First-principles data

According to PBEsol+D3(BJ), RbIF$_2$ (P6$_3$/mmc) has an elastic constant C44 of -2.70 GPa.
According to r2SCAN+D3(BJ), γ-InSe (R3m) (-2.4% [11$\bar{2}$0] uniaxial strain) has an energy relative to the unstrained cell of 3.409 meV/atom and a uniaxial stress, positive in tension of -1.545 GPa.
According to r2SCAN+D3(BJ), the tantalum selenide Ta$_2$Se (P4/nmm) (ε$_{biax}$ = +2% in the (001) plane) has a strain normal to the (001) plane of -1.328 %.
According to HSE06, B2 RuTi (-4.5% [111] uniaxial strain, lateral dimensions fixed) has a lowest optical phonon at the zone centre (negative if imaginary) of 247.8 cm⁻¹.
According to PET-MAD-S 1.6 (machine-learned potential), Pb$_3$ZnS$_3$Se (R3m) has a formation energy of -0.6 eV per atom.
According to r2SCAN+rVV10+SOC, YBi3Se4F4 (P3m1) has a formation energy of -1.8 eV per atom.
At the PBEsol level, Mg2CdPd3Zn2 (Immm) shows a density of states within about 0.2 eV of the Fermi level of 0.280 states/eV per atom.
According to r2SCAN+rVV10, the manganese silicide Mn$_3$Si (Pm$\bar{3}$m) has a density of states within about 0.2 eV of the Fermi level of 0.798 states/eV per atom, a mean Fermi velocity of 1.936 10⁵ m/s, a spin polarisation near the Fermi level of -57.09 % and a largest spin moment on one atom of 2.476 μB. As measured, Mn3Si (Heusler type, Fm-3m) has an ordered moment of 2 μB (for Mn, Mn I site, approximate).
At the HSE06 level, intermetallic LiInMn$_2$Sn$_2$ (Imma) (remark: doubtful) shows a spin polarisation near the Fermi level of 15.09 %.
According to MACE-MPA-0+D3(BJ) (machine-learned potential), chalcopyrite CdGeAs$_2$ (+1.5% [110] uniaxial strain) (remark: without LO-TO splitting) has a highest zone-center phonon of 251 cm⁻¹. In experiments on CdGeAs2 (I-42d), the highest zone-centre phonon is 274 cm⁻¹ (at room temperature, by Raman scattering, on a slice of an ingot).
At the PBEsol+D3(BJ) level, intermetallic CaZnSn (P6$_3$mc) (under 0.5 GPa pressure) shows a calculated band gap of 0.0 eV.
According to HSE06, intermetallic BaYLiAg (I4/mmm) has a formation energy of -0.1 eV per atom.